Calculated properties

Task: estimate the OFR2 result for CoPdO3 [R3c] (R3 order with 100% unlike pairs) (remark: doubtful: it includes the strain energy of another functional's geometry).
Answer: configurational energy (R-3 ordering taken as zero) 30.84 meV atom⁻¹

Q: What does r²SCANh+SOC give for the lead zirconium sulfide PbZrS<sub>3</sub> [Pm-3m]?
A: The calculated minimum vertical band gap is 1.308 eV and the median optical transition energy E<sub>med</sub> is 3.193 eV.

Q: What does r²SCAN give for Pb<sub>2</sub>GeO<sub>4</sub> [Pnma]?
A: The theoretical density is 7.994 g/cc, the ⟨d<sub>NN</sub>⟩ is 1.913 Å, the lattice parameter a is 7.529 Å, the b lattice parameter is 5.701 Å, the unit-cell parameter c is 10.67 Å and the ⟨d⟩ from the Ge site to its 4 NNs is 1.763 Å.

Task: estimate the LDA result for CaClI [C2/m] (remark: doubtful).
Answer: electron band mass 0.79 m0

Q: What does PET-MAD-S 1.6 (machine-learned potential) give for LaSO [Cmce]?
A: The volume per atom is 19 Å³ per atom.
In the lab, LaSO (Cmce) shows a volume of 19.43 Å³/atom (diffraction).

Task: estimate the r²SCAN result for intermetallic AgCo<sub>3</sub>Al<sub>4</sub> [P4/mmm].
Answer: DOS within ~0.2 eV of E<sub>F</sub> 0.449 states/eV per atom, G<sub>H</sub> 78.92 GPa, Young's modulus (Voigt–Reuss–Hill average) 203.0 GPa, C11 295.8 GPa, C12 85.58 GPa and C13 132.7 GPa

Task: estimate the GGA-PBEsol result for intermetallic MnTiMoCo [P4mm].
Answer: volume per atom 13 Å³ per atom

Task: estimate the r²SCAN result for BeAu2GeO4 [I-4].
Answer: volume per atom 12 Å³ per atom

Q: What does LDA give for K2PbTa2O7 [I4/mmm]?
A: The bulk modulus K is 124 GPa.

Task: estimate the r²SCAN result for intermetallic Hf<sub>2</sub>NbMn<sub>3</sub> [R-3m].
Answer: volume per atom 16 Å³ per atom

Task: estimate the LDA result for the calcium magnesium gold silicide CaMgAuSi<sub>2</sub> [I-4m2].
Answer: volume per atom 18 Å³ per atom

Q: What does TPSS give for intermetallic TiCoCu [I4mm]?
A: The DOS within ~0.2 eV of E<sub>F</sub> is 0.816 states/eV per atom, the mean Fermi speed is 1.883 10⁵ m/s and the maximum local spin moment is 0.001 μB.

Q: What does vdW-DF3-opt2 give for C<sub>8</sub>H<sub>6</sub>BrN<sub>3</sub>O<sub>2</sub> [P-1]?
A: The calculated minimum vertical band gap is 2.920 eV.

Task: estimate the r²SCAN result for Hg<sub>5</sub>STe<sub>4</sub> [Imm2].
Answer: volume per atom 33 Å³ per atom

Q: What does MACE-MPA-0 (machine-learned potential) give for intermetallic MnRu<sub>4</sub>Pb<sub>3</sub> [I4/mmm] ((001) biaxial strain, ε = -0.8%)?
A: The volume per atom is 17 Å³ per atom.

Task: estimate the r²SCAN result for Li3Cu7 [C2/m] (on the lattice of Au3Cu7).
Answer: ⟨d<sub>NN</sub>⟩ 2.590 Å and ⟨d⟩ from the Li site to its 12 NNs 2.679 Å